Calculated properties

Q: What does PBEsol give for Nb3Mo3C5N (P31m)?
A: The density of states N(E) averaged over approximately EF ± 0.4 eV is 0.506 states/eV per atom, the Voigt–Reuss–Hill shear modulus is 200.2 GPa, the polycrystalline Young's modulus (Hill) is 488.9 GPa, the stiffness matrix element C11 is 476.5 GPa, the stiffness matrix element C12 is 113.5 GPa and the stiffness matrix element C13 is 211.5 GPa.

Task: estimate the PW91 result for a sheet of Ge4TeSe3.
Answer: electron affinity (EA) 3.44 eV

Q: What does PET-MAD-S 1.6 (machine-learned potential) give for In3Al2AsSb4 (Cm)?
A: The Voigt–Reuss–Hill shear modulus is 23.89 GPa and the polycrystalline Young's modulus (Hill) is 61.48 GPa.

Task: estimate the PBEsol result for tetragonal Co2B (I4/mcm, #140).
Answer: density of states N(E) averaged over approximately EF ± 0.4 eV 1.072 states/eV per atom, spin polarisation near the Fermi level -47.34 % and maximum atom-resolved spin moment 0.918 μB
When it is measured, the ordered moment is 0.8 μB (tetragonal CuAl2-type, for Co).

Q: What does PBE give for monoclinic ZnP2(001) surface (11.2 Å thin film)?
A: The VBM depth below vacuum is 5.14 eV.

Task: estimate the r2SCAN+D3(BJ)-ATM result for a (10-11) film of NaNbO3 (t ≈ 9 Å, outermost O atoms replaced with Se).
Answer: VBM depth below vacuum 6.54 eV

Q: What does r2SCAN give for a neutral tin vacancy defect (Vac_Sn) (site 1 of 2) in monoclinic PdAuSn8 (C2, #5) (30-atom supercell, referenced to the pure elements) (remark: doubtful: it includes the strain energy of another functional's geometry)?
A: The ΔEf is 0.60 eV.

Q: What does HSEsol give for orthorhombic SiO2(010) surface (Pna21, #33) (14.2 Å thin film)?
A: The electron affinity (EA) is 4.00 eV.
In the lab, SiO2 (amorphous) shows an electron affinity of 0.9 eV (298 K).

Q: What does PBEsol give for a germanium dopant on an indium site (Ge_In) in cubic spinel ZnIn2O4 (12.5% Ge substitution)?
A: The theoretical largest Eg near the Fermi energy is 1.093 eV and the theoretical energy gap between occupied and unoccupied states is 0.000 eV.

Q: What does PBE+D3(BJ) give for ε-InSe?
A: The a is 4.024 Å, the lattice parameter c is 16.56 Å, the calculated density is 5.543 g/cm³, the average nearest-neighbour interatomic distance is 2.655 Å and the average layer-to-layer distance is 8.279 Å.
Measurements on it find a = 4.005, c = 16.64 Å (X-ray diffraction). Measurements on InSe (phase not stated) find a density of 5.55 g/cm³.

Task: estimate the PET-OMat-S (machine-learned potential) result for the (11-20) surface of Ga5P2As3 (R3m) (6.0 Å film).
Answer: γ_surf 0.64 J m-2

Q: What does HSEsol give for hexagonal Al2SeS (P-6m2, #187) (+1.5% biaxial strain in the (0001) plane, indexed on the ordered cell)?
A: The theoretical largest Eg near the Fermi energy is 1.843 eV and the theoretical energy gap between occupied and unoccupied states is 1.843 eV.

Q: What does PBEsol give for NiCoO2 (R-3m)?
A: The atomic volume is 9.3 Å³ per atom.

Q: What does PBE give for a neutral silicon vacancy defect (Vac_Si) in monoclinic SnSiO4 (P21, #4) (calculated in a cell of 24 atoms)?
A: The cell spin magnetic moment is 4 μB and the maximum atom-resolved spin moment is 0.855 μB.

Q: What does PBE give for tetragonal Zn2SiGeAs4 (I-4, #82)?
A: The vL (polycrystal) is 4.922 km/s, the vt (polycrystal) is 2.871 km/s and the θD^el is 334.1 K.

Task: estimate the PBE result for a sheet of In4Ga2SeS5 (remark: doubtful).
Answer: electron affinity (EA) 4.43 eV

Q: What does r2SCAN give for Ba4HfZr3S12 (P-1)?
A: The effective mass of electrons is 0.33 m0.

Task: estimate the r2SCAN+rVV10 result for cubic PbTe(110) surface (Fm-3m, #225) (18.1 Å thin film).
Answer: VBM depth below vacuum 4.90 eV
Experiment gives PbTe (Fm-3m) an ionisation energy of 5 eV (sum of gap and electron affinity).

Q: What does r2SCAN+rVV10 give for the (111) surface of AuCu3-type YIn3 (Pm-3m) (5.3 Å film) (remark: doubtful)?
A: The density of states N(E) averaged over approximately EF ± 0.2 eV is 0.657 states/eV per atom.

Task: estimate the WC result for rhombohedral SbGaSe2Te (R3m, #160).
Answer: density of states N(E) averaged over approximately EF ± 0.2 eV 0.166 states/eV per atom

Q: What does LDA give for a (100) film of LaCoSi (thickness: approx. 8 Å, indexing: ordered cell)?
A: The density of states N(E) averaged over approximately EF ± 0.2 eV is 0.603 states/eV per atom.

Task: estimate the LDA result for CoNiSi2 (P21) (remark: doubtful: it includes the strain energy of another functional's geometry).
Answer: formation enthalpy -0.65 eV/atom

Q: What does CHGNet 0.3.0 (machine-learned potential) give for PdAu (R-3m)?
A: The atomic volume is 16.7 Å³ per atom.

Q: What does PBEsol give for RbKTiCl6 (F-43m) (remark: doubtful: the cell and its end members may not have kept one structure)?
A: The mixing enthalpy with respect to Fm-3m K2TiCl6 and Fm-3m Rb2TiCl6 is 0.812 meV atom⁻¹.